{"formula": "LiTaIrAl", "sg": "F4̄3m", "case": "P = 12 GPa", "xc": "GGA-PBEsol", "remark": "without LO-TO splitting", "highest phonon wavenumber at q = 0 (without LO–TO splitting) [cm⁻¹]": 489}
{"formula": "face-centered cubic iridium", "case": "+1.6% strain along [110], no Poisson relaxation", "xc": "r²SCAN", "mean NN distance [angstrom]": 2.718, "minimum distance from Ir to its nearest neighbors [angstrom]": 2.718, "longest Ir–neighbour distance in the first coordination sphere [angstrom]": 2.762}
{"formula": "CdHg₂ZnTeS₃", "sg": "Amm2", "xc": "r²SCAN", "V/N [Å^3/atom]": 26}
{"formula": "MgIn2Hf3Ir6", "sg": "Immm", "xc": "r²SCAN", "V/N [Å^3/atom]": 17}
{"formula": "Sr₂Zn₄AlGaGe₂", "sg": "Amm2", "xc": "r2SCAN+SOC", "V/N [Å^3/atom]": 20}
{"formula": "CaLuS₂", "sg": "P4/mmm", "xc": "GGA-PBEsol", "ΔH_f [eV atom⁻¹]": -2.1}
{"formula": "Mg3La3CuAu2Zn3", "sg": "Imm2", "xc": "GGA-PBEsol", "electronic DOS in a window of about ±0.4 eV centered on the Fermi energy [states/eV per atom]": 0.535, "VRH shear modulus G [GPa]": 22.11, "E_VRH [GPa]": 59.79, "highest Γ-point phonon frequency of the simulation cell [cm⁻¹]": 203.3, "ΔE_mix vs. F4̄3m MgLaCuZn and F4̄3m MgLaAuZn [meV/atom]": 1.778, "isotropic Poisson ratio (VRH)": 0.352}
{"formula": "hexagonal diamond elemental silicon", "sg": "P6₃/mmc", "case": "-0.5% strain applied along the [0001] axis", "xc": "modified Tersoff (force field)", "V/N [Å^3/atom]": 20, "experiment": "unstrained Si (Fd-3m): volume 20.02 Å³/atom (298 K, diffraction)"}
{"formula": "KRbAg₂O₄", "sg": "Amm2", "xc": "GGA-PBEsol", "S-wave velocity of the polycrystalline material [km s⁻¹]": 1.812, "θ_D from elastic constants [K]": 222.3}
{"formula": "GaAl3N4", "sg": "P-4m2", "case": "-3.6% biaxial strain in the (001) plane, other dimensions held", "xc": "PET-OMAD-S+D3(BJ) (machine-learned potential)", "E(ε) − E(0) [meV/atom]": 40.62, "direction-averaged in-plane stress σ_ip (positive for tension) [GPa]": -18.54}
{"formula": "InScB2N4", "sg": "I-42m", "xc": "r2SCAN+D3(BJ)", "min. optical phonon freq. at Γ (imag. as negative) [cm⁻¹]": 216.0, "mean electronic dielectric constant ε_∞": 7.108, "mean long-wavelength refractive index": 2.666, "extraordinary minus ordinary refractive index": 0.392}
{"formula": "ordered HgTe₀.₅Se₀.₅", "sg": "Pmn2₁", "xc": "HSE06+D3(BJ)", "V/N [Å^3/atom]": 29}